Simulation summary

## Li4SiO4 (R3m)
HSE06 results
theoretical Eg (direct): 7.62 eV
D_calc: 2.50 g/cm³
experiment: Li4SiO4 (P21/m): density 2.391 g/cm³ (ceramic, biphasic sample with nominal 10 mol% Li2TiO3, XRD Rietveld refinement)

## NH4Br2 (P4/nmm)
r2SCAN+rVV10 results
theoretical Eg (direct): 2.16 eV

## Rb4AuI3 (I4/mmm)
HSE06 results
theoretical Eg (direct): 4.26 eV

## bismuth magnesium telluride (Bi2MgTe4) (R-3m)
HSE06 results
theoretical Eg (direct): 1.32 eV

## SiH3I (P2_1/c)
HSE06 results
theoretical Eg (direct): 5.27 eV

## GeSbI2 (R-3m)
HSE06 results
theoretical Eg (direct): 0.37 eV

## thallium mercury telluride (Tl4HgTe3) (I222)
HSE06 results
theoretical Eg (direct): 0.73 eV

## PbMgP2Se6 (R3)
HSE06 results
theoretical Eg (direct): 2.78 eV

## LaAuSe2 (Pa-3)
HSE06 results
theoretical Eg (direct): 2.40 eV

## RbKIF2 (I4/mmm)
HSE06 results
theoretical Eg (direct): 2.39 eV

## barium oxide (BaO) (P4/nmm)
HSE06 results
theoretical Eg (direct): 3.29 eV
experiment: BaO (NaCl type, Fm-3m): smallest direct gap 3.98 eV (single crystal, 2 K, direct gap at X point)

## cesium thallium oxide (CsTlO2) (P6_3/mmc)
HSE06+D3 results
theoretical Eg (direct): 2.49 eV
D_calc: 8.83 g/cm³
energy above the lowest-energy combination of other phases: -10 meV/atom

## La2TaSbO8 (Cm)
HSE06 results
theoretical Eg (direct): 5.38 eV
D_calc: 7.20 g/cm³
energy above the lowest-energy combination of other phases: 17 meV/atom

## hexagonal CsCdBr3
HSE06 results
theoretical Eg (direct): 4.13 eV
experiment: optical gap 4.1 eV (experimental value quoted from earlier work)

## potassium manganese tin oxide (KMnSn3O8) (Cm)
r2SCAN+U results
theoretical Eg (direct): 0.19 eV

## lithium aluminum fluoride (LiAlF4) (Pnc2)
r²SCAN results
theoretical Eg (direct): 8.77 eV